First-principles data

cubic ReO3 (space group Pm-3m) was studied in DFT-PBEsol, where its N(E) within ~0.4 eV of EF equals 0.216 states/eV per atom, its directionally averaged bare plasma frequency equals 5.805 eV and its (ρλ)_avg over directions equals 13.04 10⁻¹⁶ Ω m². In experiments on it, the plasma energy is 5.5 eV.

CsGeS2Te (space group P1, #1) was studied in DFT (LDA) (remark: doubtful), where its hole effective mass mh* harmonically averaged over directions equals 0.665 m₀.

N3W2Zr (space group R32, #155) (on the lattice of TiW2N3) was studied in OFR2, where its theoretical band gap equals 0.00 eV.

Within DFT-r2SCAN, Pt2CoAl3 (space group P4/mmm) (-0.75% uniaxial strain along [110]) is found to have a theoretical band gap of 0.00 eV.

HfNNbSi (space group R3m, #160) was studied in DFT-PBEsol (remark: without LO-TO splitting), where its highest Γ-point phonon frequency equals 556 cm⁻¹.

SnGe2Si5 (space group P3m1) was studied in SCAN (remark: doubtful: it includes the strain energy of another functional's geometry), where its heat of formation equals 0.10 eV atom⁻¹.

Within DFT-PBEsol, In3NSb2 (space group I-4m2, #119) (remark: without LO-TO splitting) is found to have a highest Γ-point phonon frequency of 323 cm⁻¹.

Within DFT (LDA), RhBr3 (rhodium tribromide) (space group C2/m, #12) (at 1 GPa) (remark: without LO-TO splitting) is found to have a highest Γ-point phonon frequency of 271 cm⁻¹.